Calculated properties

According to PBE, zinc-blende BP (F-43m) has a volume of 11.8 Å^3/atom. As measured, it has a volume of 11.68 Å³/atom (diffraction).

At the LDA level, KLiPb₂Cl₆ (#123) shows a computed Eg^dir of 1.536 eV.

At the PET-OMAD-S (machine-learned potential) level, Zn₂BiNbN₄ (#6) ((010)-plane biaxial strain: +1.5%) shows a volume of 13.4 Å^3/atom.

According to PBE+U, Y4CoO7 (P-1) has an E_form of -3.50 eV per atom.

According to PET-OMat-S (machine-learned potential), In₂B₂P₃As (#25) ((100)-plane biaxial strain: +1.5%) has a ΔE vs. the undeformed cell of 2.552 meV/atom and a mean in-plane normal stress in the tension-positive convention of 1.463 GPa.

At the PBEsol level, MgHgTe₂ (#156) (remark: doubtful: the gap is so narrow that the bands may be inverted) shows a conduction-band effective mass of 0.04 m₀.

According to PBE, ZrTiSi2 (Cmmm) has a volume of 16.4 Å^3/atom.

According to CHGNet 0.3.0 (machine-learned potential), CaFe2ZrO6 (R3) (remark: doubtful: it relaxed to a cell whose proportions differ from the given one's by over 8%) has a Voigt–Reuss–Hill shear modulus of 46.47 GPa, an isotropic Young's modulus in the Voigt–Reuss–Hill (VRH) scheme of 123.7 GPa, a c11 of 213.0 GPa, a c12 of 120.0 GPa, a c13 of 77.38 GPa and a c33 of 151.7 GPa.

According to PET-OMat-S+D3(BJ) (machine-learned potential), Ga₅Al₃Se₈ (#156) has a Voigt–Reuss–Hill shear modulus of 17.88 GPa, an isotropic Young's modulus in the Voigt–Reuss–Hill (VRH) scheme of 44.62 GPa, a c11 of 91.67 GPa, a c12 of 25.59 GPa, a c13 of 8.42 GPa and a c33 of 34.14 GPa.

At the PBEsol level, La₅Sn₃ (#193) ((101̄0)-plane biaxial strain: +2%) shows a volume of 33.6 Å^3/atom.

According to GFN1-xTB (tight binding), Ge has a Vickers hardness (empirical model) of 5.123 GPa, a longitudinal wave velocity of the polycrystalline aggregate of 4.816 km s⁻¹, an aggregate shear-wave velocity VS of 2.619 km s⁻¹ and a θD from elastic constants of 300.0 K. In the lab, it shows a microindentation hardness of 800 kgf/mm² (single crystal), a longitudinal speed of sound of 5.41 km/s, a transverse speed of sound of 3.18 km/s (298 K, quasi-isotropic) and a Debye temperature of 375 K (0 K, from elastic constants).

At the PBE level, KHF₂ (#140) ([100] axis strained uniaxially by +0.75%) (remark: doubtful) shows an orientationally averaged effective hole mass (harmonic average) of 4.662 m₀.

At the PBE level, La₂ScAlO₆ (#123) shows a computed Eg^dir of 3.075 eV.

According to PBE, Ti3C2Ge (P63/mmc) (+2.4% biaxial strain in the (0001) plane) has an out-of-plane strain ε⊥ for the (0001) orientation of -1.284 %.

At the PBEsol level, CaPb₃S₂Se₂ (#166) shows a conduction-band effective mass of 0.17 m₀.

According to PBE+U, Zn2Fe2Nb2O9 (Cc) has a magnetization M of 0.53 μB/atom.